HSE predicts that CaNb2O6 in Pbcn has a Young's modulus E from the HSE06 hybrid functional of 136 GPa, a G of 52.8 GPa and a HSE06 bulk modulus of 109 GPa. When Cu3V2O8 (P-1) is measured, the volume is 11.98 Å³/atom (diffraction). r2SCAN+U gives alpha-Cu3V2O8 a cell volume per atom of 11.9 A^3/atom. When LaSb (Fm-3m) is measured, the volume is 33.93 Å³/atom (diffraction). GGA-PBEsol predicts that B1 LaSb has a cell volume per atom of 33.6 A^3/atom. Experimentally, RbF (Fm-3m) has a cohesive energy of 3.55 eV per atom. Experimentally, RbF (NaCl structure, Fm-3m) has a density of 3.8665 g/cm³. r²SCAN predicts that rock-salt RbF (no spin) has a ρ_calc of 3.87 g/cm3 and a cohesive energy per atom of 3.67 eV/atom. r²SCAN predicts that the (213) surface of Fe5SiB2 in I4/mcm has a surface energy σ of 2.39 J/m². r2SCAN+rVV10 gives Au1 La4 Te3 in Cmmm, No. 65 a cell volume per atom of 33.0 A^3/atom. r2SCAN+rVV10 predicts that F2 O3 Te2 in P-1, No. 2 has a ρ_calc of 5.71 g/cm3, a decomposition energy (negative if stable) of -20 meV atom⁻¹ and a cohesive energy per atom of 3.76 eV/atom. r²SCAN predicts that the (110) facet of dmitryivanovite (CaAl2O4) has a surface energy σ of 1.50 J/m². r²SCAN predicts that Ga4 O12 Pb3 in P-1, No. 2 has a bulk modulus of 145 GPa. r2SCAN+DMFT at 600 K with a fixed double counting, paramagnetic gives N2 Sc1 Ti1 in R-3m, No. 166 a DMFT spectral gap in the paramagnetic state of 0.0 eV and a DMFT mass renormalization of 1.15. r²SCAN predicts that ZrP2 in Pnma has a total magnetic moment per atom of 0.00 μB per atom. r²SCAN predicts that anticotunnite Li2O has a total magnetic moment per atom of 0.00 μB per atom.